{"formula": "orthorhombic Al(SCN)S", "sg": "No. 31", "xc": "r2SCAN+rVV10", "calculated Eg [eV]": 2.26}
{"formula": "orthorhombic CsNaLi3Cl5", "sg": "No. 38", "xc": "HSE06", "calculated Eg [eV]": 6.41}
{"formula": "orthorhombic Li11Hf10O12N9", "sg": "No. 71", "xc": "HSE06", "calculated Eg [eV]": 1.16}
{"formula": "tetragonal BaMoO4", "sg": "No. 141", "xc": "r2SCAN", "calculated Eg [eV]": 4.36, "experiment": "BaMoO4 (I41/a): band gap 4.43 eV (Urbach fit of absorption edge)"}
{"formula": "trigonal Ag2Al3", "sg": "No. 164", "xc": "r2SCAN", "calculated Eg [eV]": 0.00}
{"formula": "tetragonal Tl4BaV2O8", "sg": "No. 88", "xc": "an optimally tuned hybrid with spin-orbit coupling", "calculated Eg [eV]": 3.74}
{"formula": "orthorhombic BaCu4Te3", "sg": "No. 63", "xc": "HSE06", "calculated Eg [eV]": 0.23}
{"formula": "tetragonal Tl2BiGaTe4", "sg": "No. 121", "xc": "HSE06", "calculated Eg [eV]": 0.60}
{"formula": "rhombohedral KNa2Cu3Sb2", "sg": "No. 166", "xc": "HSE06", "calculated Eg [eV]": 1.12}
{"formula": "orthorhombic CsBr2Cl", "sg": "No. 31", "xc": "HSE06", "calculated Eg [eV]": 3.48}
{"formula": "tetragonal Rb2(N3)I", "sg": "No. 127", "xc": "HSE06", "calculated Eg [eV]": 5.32}
{"formula": "cubic BiSb", "sg": "No. 225", "xc": "r2SCAN+rVV10", "calculated Eg [eV]": 0.00}